Simulation summary

formula  space group  system  theory  remark  result  experiment
Re3Si  Pm-3n  -  r²SCAN  -  density of states N(E) averaged over approximately E_F ± 0.2 eV 0.852 states/eV per atom  -
SrHg2Si2  Imm2  +1.2% biaxial strain in the (001) plane  PBEsol  -  density of states N(E) averaged over approximately E_F ± 0.2 eV 0.316 states/eV per atom  -
VSnS4  Cmmm  at 3 GPa  PBEsol  -  density of states N(E) averaged over approximately E_F ± 0.2 eV 0.365 states/eV per atom; spin polarisation of the electronic states near the Fermi level 60.39 %; highest spin moment of any atom 1.070 μ_B  -
Hf3Zr2N5  R-3m  -  PBE  -  density of states N(E) averaged over approximately E_F ± 0.2 eV 0.332 states/eV per atom  -
RuTaTe4  P2/m  -  LDA  -  density of states N(E) averaged over approximately E_F ± 0.2 eV 0.469 states/eV per atom  -
PtRuGeSi  Pm  on the lattice of PtNiGeSi  AM05  -  density of states N(E) averaged over approximately E_F ± 0.2 eV 0.560 states/eV per atom  -
W7Ta  P-4m2  -  PBE  doubtful  density of states N(E) averaged over approximately E_F ± 0.2 eV 0.458 states/eV per atom  -
AgCu2Sn  F-43m  at 8 GPa  PBE  -  density of states N(E) averaged over approximately E_F ± 0.2 eV 0.205 states/eV per atom; Fermi-surface average of v_F 12.88 10⁵ m/s  -
In4NPAs2  P-42m  at 1 GPa  PBEsol  doubtful  density of states N(E) averaged over approximately E_F ± 0.2 eV 0.072 states/eV per atom  -
TaB  Fm-3m  -  PBEsol  -  density of states N(E) averaged over approximately E_F ± 0.2 eV 0.184 states/eV per atom; Fermi-surface average of v_F 6.364 10⁵ m/s  -
AuCu2  I4/mmm  -  WC  -  density of states N(E) averaged over approximately E_F ± 0.2 eV 0.292 states/eV per atom; Fermi-surface average of v_F 10.47 10⁵ m/s  -
Ti2CSn MAX phase  P63/mmc  -  PBE  -  density of states N(E) averaged over approximately E_F ± 0.2 eV 0.470 states/eV per atom  -
HfZrTi2N4  Pmmm  -  LDA  -  density of states N(E) averaged over approximately E_F ± 0.2 eV 0.388 states/eV per atom  -
SiSn  P63/mmc  -  PBEsol  -  density of states N(E) averaged over approximately E_F ± 0.2 eV 0.522 states/eV per atom; Fermi-surface average of v_F 10.55 10⁵ m/s; relative energy vs. the P3m1 polymorph 164.1 meV/atom  -
In2Sb2SeTe5  Cm  -  RPBE+D3  -  density of states N(E) averaged over approximately E_F ± 0.2 eV 0.246 states/eV per atom  -
NiCu3  Cmmm  at 1.5 GPa  SCAN  -  density of states N(E) averaged over approximately E_F ± 0.2 eV 0.483 states/eV per atom; Fermi-surface average of v_F 5.781 10⁵ m/s  -
L12 Pt3Sn  Pm-3m  -  LDA  -  density of states N(E) averaged over approximately E_F ± 0.2 eV 0.289 states/eV per atom; Fermi-surface average of v_F 3.238 10⁵ m/s  -
TaNiSi  F-43m  -  PBE  -  density of states N(E) averaged over approximately E_F ± 0.2 eV 0.739 states/eV per atom; Fermi-surface average of v_F 3.775 10⁵ m/s  -
LaY2  P-6m2  +1.2% uniaxial strain along [11-20]  PBE  -  density of states N(E) averaged over approximately E_F ± 0.2 eV 1.885 states/eV per atom; strain energy 0.704 meV/atom; uniaxial stress (tension positive) 0.595 GPa  -
Nb6PbGe  P-6m2  on the lattice of V6PbGe  PBEsol  -  density of states N(E) averaged over approximately E_F ± 0.2 eV 0.978 states/eV per atom  -
Pd2Ni2GeSi3  Pm  -1% biaxial strain in the (001) plane  LAK  -  density of states N(E) averaged over approximately E_F ± 0.2 eV 0.321 states/eV per atom  -
PtNbSe2Te2  P3m1  -  r²SCAN+rVV10  -  density of states N(E) averaged over approximately E_F ± 0.2 eV 0.548 states/eV per atom  -
WTe2  -  sheet  PBE  -  density of states N(E) averaged over approximately E_F ± 0.2 eV 0.165 states/eV per atom  -
FeAl  Pm-3m  at 5 GPa  PBEsol  -  density of states N(E) averaged over approximately E_F ± 0.2 eV 1.045 states/eV per atom; Fermi-surface average of v_F 3.348 10⁵ m/s; spin polarisation of the electronic states near the Fermi level -69.81 %; highest spin moment of any atom 0.674 μ_B; orientationally averaged unscreened plasma frequency 6.059 eV; ρ × λ (directional average) 5.818 10⁻¹⁶ Ω m²  FeAl (Pm-3m) at ambient pressure: ordered moment = 0 μB (for Fe)